Computed values

Q: What does AM05 give for Mn2Fe5Ni7 (P4/mmm) (remark: doubtful: it includes the strain energy of another functional's geometry)?
A: The ΔH_f is -0.02 eV atom⁻¹.

Q: What does HSE give for GeLa₄Mg₃ (P4/mmm) (remark: doubtful: it includes the strain energy of another functional's geometry)?
A: The ΔH_f is -0.34 eV atom⁻¹.

Q: What does rVV10 give for a two-dimensional (2D) nanosheet of GeSeTe (Pmm2) (layer number N = 1)?
A: The ΔH_f is 0.09 eV atom⁻¹.

Task: estimate the GGA-PBEsol result for ThTlAuSe3 (Cmcm).
Answer: ΔH_f -0.99 eV atom⁻¹

Q: What does GGA-PBEsol give for In4S2SeTe3 (Imm2)?
A: The ΔH_f is -0.24 eV atom⁻¹.

Q: What does SCAN+rVV10 give for Hf₂S₅SeTi (Cm)?
A: The ΔH_f is -1.68 eV atom⁻¹.

Task: estimate the r2SCAN-L result for C₂MoN₂Zr₃ (Cm) (remark: doubtful: it includes the strain energy of another functional's geometry).
Answer: ΔH_f -1.16 eV atom⁻¹

Task: estimate the GGA-PBEsol result for Co₂Ni₃V (Cm) (remark: doubtful).
Answer: ΔH_f -0.11 eV atom⁻¹

Task: estimate the SOGGA result for RbMgSbBr6 (P312) (remark: doubtful: it includes the strain energy of another functional's geometry).
Answer: ΔH_f -1.29 eV atom⁻¹

Task: estimate the r2SCAN+D3(BJ) result for OSc₂Zr (P6₃/mmc).
Answer: ΔH_f -1.63 eV atom⁻¹

Task: estimate the r²SCAN result for Cu₂Ti (P6/mmm).
Answer: ΔH_f -0.11 eV atom⁻¹

Q: What does r2SCAN+SOC give for Al₃Ge₂Hf₃Pt (P-62m) (remark: doubtful: it includes the strain energy of another functional's geometry)?
A: The ΔH_f is -0.70 eV atom⁻¹.

Q: What does BLYP give for Ag₂Ba₃CuIn₃Mg₆ (Fmm2) (remark: doubtful: it includes the strain energy of another functional's geometry)?
A: The ΔH_f is -0.29 eV atom⁻¹.

Q: What does GGA-PBEsol give for GeHfPt (P-62m)?
A: The ΔH_f is -0.91 eV atom⁻¹.

Q: What does DFT-LDA give for AgInTe₂ (P3m1) (remark: doubtful: it includes the strain energy of another functional's geometry)?
A: The ΔH_f is -0.14 eV atom⁻¹.
In the lab, AgInTe2 (I-42d) shows a formation enthalpy of -123 kJ/mol.

Q: What does r²SCAN give for Ag₂LaSn (P6₃/mmc)?
A: The ΔH_f is -0.44 eV atom⁻¹.

Q: What does r2SCAN+D3(BJ)-ATM give for KO₃Ru (P2₁/c) (remark: doubtful: it includes the strain energy of another functional's geometry)?
A: The ΔH_f is -1.35 eV atom⁻¹.

Q: What does r²SCAN give for Al₃SnV₁₂ (Fm-3)?
A: The ΔH_f is -0.15 eV atom⁻¹.

Task: estimate the WC result for La₂Sb (I4/mmm).
Answer: ΔH_f -0.91 eV atom⁻¹
Experiment gives La2Sb (I4/mmm) a formation enthalpy of -293.8 kJ/mol (300 K, direct-reaction isoperibol calorimetry).

Q: What does r2SCAN+D4+SOC give for Na₂P₂Th (P-3m1) (remark: doubtful: it includes the strain energy of another functional's geometry)?
A: The ΔH_f is -1.03 eV atom⁻¹.

Task: estimate the GGA-PBEsol result for Ba₅Nb₄O₁₅ (P-3m1).
Answer: ΔH_f -3.02 eV atom⁻¹

Task: estimate the HSE result for CdO₈Zn₃ (R-3).
Answer: ΔH_f -0.73 eV atom⁻¹

Task: estimate the r²SCAN result for Co8NiPt2 (Cm).
Answer: ΔH_f -0.06 eV atom⁻¹

Q: What does GGA-PBEsol give for Co₂Fe₃Ni₅ (P3m1)?
A: The ΔH_f is 0.02 eV atom⁻¹.

Q: What does r2SCAN+D3(BJ) give for TaNbAgF12 (P1)?
A: The ΔH_f is -2.96 eV atom⁻¹.

Task: estimate the HSE result for CdP2 (Pna21).
Answer: ΔH_f -0.18 eV atom⁻¹

Task: estimate the rev-vdW-DF2 result for Hf2ZrSSe3Te2 (Cm).
Answer: ΔH_f -1.24 eV atom⁻¹

Q: What does BLYP give for Co₄Ir₈Mo₃Ta (Cm) (remark: doubtful: it includes the strain energy of another functional's geometry)?
A: The ΔH_f is -0.25 eV atom⁻¹.

Q: What does HSE give for MnFeAu4Pd3 (Cm)?
A: The ΔH_f is -0.32 eV atom⁻¹.

Q: What does GGA-PBEsol give for N₂NbTa (Imm2)?
A: The ΔH_f is -1.34 eV atom⁻¹.

Q: What does r²SCAN give for AlBaPdSi₂ (I-4m2)?
A: The ΔH_f is -0.55 eV atom⁻¹.

Q: What does rev-vdW-DF2 give for a two-dimensional (2D) nanosheet of Ga₃InSSe₃ (Pm) (layer number N = 1)?
A: The ΔH_f is -0.51 eV atom⁻¹.